Computed values

Compound & Space group & System & Functional & Remark & Result & experiment \\
\hline
Al2B5N7 & Cm & - & HSE12 & - & theoretical widest gap near the Fermi level 3.507 eV; theoretical gap between filled and empty levels 3.507 eV & - \\
Zn3N2 & Ia-3 & As substituting for N (site 2 of 2), 1 in 16 & HISS & - & theoretical widest gap near the Fermi level 1.269 eV; theoretical gap between filled and empty levels 1.269 eV & Zn3N2 (cubic anti-bixbyite, Ia-3): band gap = 1.15 eV (film, optical transmittance and reflectance) \\
SnGe6S3Te4 & Cm & sulfur-site iodine (I(S)) (next to 3 Ge), site fraction 1/6 & PBEsol & - & lattice constant a 7.255 Å; lattice constant b 27.51 Å; lattice constant c 4.206 Å; mean distance from the doped site to its 3 nearest neighbours 3.034 Å; change in volume per atom 2.165 % & - \\
davemaoite (CaSiO3) & Pm-3m & calcium-site yttrium (Y(Ca)), with 12.5% yttrium & r²SCAN+D3(BJ)-ATM & doubtful & net spin moment of the cell 0.111 μB; largest spin moment on one atom 0.025 μB & - \\
TaNi6Ga & P4/mmm & tantalum-site niobium (Nb(Ta)), site fraction 1/4 & HSE06 & doubtful: the average over energy may be far from the value at the Fermi level itself, and can even change the other way & density of states within about 0.4 eV of the Fermi level 0.165 states/eV per atom & - \\
BaLu2NiO5 & Immm & - & HSE06 & - & volume 13 Å³/atom & BaLu2NiO5 (Pnma): volume = 13.13 Å³/atom (diffraction) \\
Ga4Al4As6BiSb & Pm & - & r2SCAN & - & energy of formation -0.4 eV/atom & - \\
gamma′-Pt3Al & - & platinum-site lithium (Li(Pt)), site fraction 1/24 & PBEsol & - & substitution energy -0.3 eV & - \\
V4SnC2Se & P-6m2 & - & LDA & - & density of states within about 0.4 eV of the Fermi level 0.769 states/eV per atom & - \\
UNi3Pt2 & Imm2 & - & r2SCAN & - & volume 15 Å³/atom & - \\
ZrSnPtS6 & Cm & neutral zirconium vacancy (V(Zr)), 36-site supercell & r2SCAN & - & net spin moment of the cell 0.000 μB; largest spin moment on one atom 0.524 μB & - \\
ZrPd6Au2 & C2/m & (100) surface, 16.8 Å film & BLYP & - & theoretical band gap 0.0 eV & - \\